scheelite-type CaMoO4 (I41/a), -1% uniaxial strain along [001]; DD-r2SCANH; calculated band gap 6.07 eV; vs experiment: unstrained CaMoO4 (I41/a): band gap 3.87 eV (powder, optical band gap)
1T-hafnium disulfide (P3̄m1), uniaxial strain ε = -4.5% along [112̄0]; r2SCAN+D3(BJ); lowest optical phonon at the zone centre (negative if imaginary) 155.5 cm⁻¹; mean lattice thermal conductivity at 300 K 15.41 W/(m K); mean lattice thermal conductivity at 300 K with a single isotope of each element 15.54 W/(m K)
KRbZnSe2 (Ima2); r²SCAN; highest zone-centre vibration of the computed cell 220.0 cm⁻¹; energy of mixing from K2ZnSe2 and Rb2ZnSe2 in the Ibam structure 4.232 meV/atom
Ti2TaNbC4 (Pmm2); PBEsol; density of states within about 0.2 eV of the Fermi level 0.299 states/eV per atom; shear modulus (Hill average) 220.1 GPa; Young's modulus (Hill average) 530.3 GPa; Poisson's ratio (Hill average) 0.205; longitudinal speed of sound in a polycrystal 8.459 km/s; transverse speed of sound in a polycrystal 5.154 km/s
SrCa₂LaRu (P4/mmm); r2SCAN+rVV10; formation energy -0.02 eV/atom
LiCu₂Si (Fm3̄m); HSE06; volume 11.9 Å³/atom; vs experiment: volume 12.04 Å³/atom (diffraction)
Sn2SSeTe2 (P3m1), +1% biaxial strain in the (0001) plane; LDA; density of states within about 0.2 eV of the Fermi level 0.316 states/eV per atom
PtAu5 (Cmmm), -2.4% biaxial strain in the (100) plane; PBEsol; lowest optical phonon at the zone centre (negative if imaginary) 73.60 cm⁻¹